Simulation summary

With DFT (LDA), we obtain for CuScSi [#194] (ε$_{biax}$ = +1.6% in the (0001) plane) (remark: without LO-TO splitting) a top zone-centre optical mode of 350 cm⁻¹. With DFT (PBEsol), we obtain for GaAl3AsSb3 [R3m] (-3% uniaxial strain along [1-100]) (remark: without LO-TO splitting) a top zone-centre optical mode of 353 cm⁻¹. Calculations on TiSnPtS6 [P3m1] (+5.4% shear strain between [1-100] and [11-20]) with PET-MAD-S 1.6+D3(BJ) (machine-learned potential) (remark: without LO-TO splitting) yield a top zone-centre optical mode of 385 cm⁻¹. With DFT (PBEsol), we obtain for monoclinic WMgO$_4$ (ε$_{biax}$ = +0.8% in the (001) plane) (remark: without LO-TO splitting) a top zone-centre optical mode of 895 cm⁻¹. In the lab, unstrained WMgO4 (P2/c) shows a highest zone-centre phonon of 917 cm⁻¹ (Raman spectroscopy). With DFT (PBEsol), we obtain for PtBaTe [#109] (remark: without LO-TO splitting) a top zone-centre optical mode of 167 cm⁻¹. With DFT (r2SCAN), we obtain for Mg$_2$SrP$_2$ [#139] (remark: without LO-TO splitting) a top zone-centre optical mode of 362 cm⁻¹. Calculations on cesium sodium scandium chloride (CsNa2ScCl6) [R3, #146] with HISS (remark: without LO-TO splitting) yield a top zone-centre optical mode of 306 cm⁻¹. With DFT (r2SCAN), we obtain for Sc$_3$KCs$_2$Te$_6$ [#12] (remark: without LO-TO splitting) a top zone-centre optical mode of 235 cm⁻¹. With DFT (PBEsol), we obtain for Zn$_3$CdCaSe$_5$ [#44] (remark: without LO-TO splitting) a top zone-centre optical mode of 276 cm⁻¹. Calculations on γ-CuTi [#129] (ε$_{biax}$ = +1.2% in the (100) plane) with DFT (r2SCAN) (remark: without LO-TO splitting) yield a top zone-centre optical mode of 307 cm⁻¹. With PET-OMat-S (machine-learned potential), we obtain for Ca$_6$Te$_2$S$_3$Se [#5] (remark: without LO-TO splitting) a top zone-centre optical mode of 252 cm⁻¹. Calculations on PtO2 [P-3m1] (on the lattice of NiO2) with PET-MAD-S 1.6+D3(BJ) (machine-learned potential) (remark: without LO-TO splitting) yield a top zone-centre optical mode of 688 cm⁻¹. In experiments on unstrained PtO2 (α, P-3m1), the highest zone-centre phonon is 560 cm⁻¹ (Eg, highest of Raman-active modes only, Raman scattering).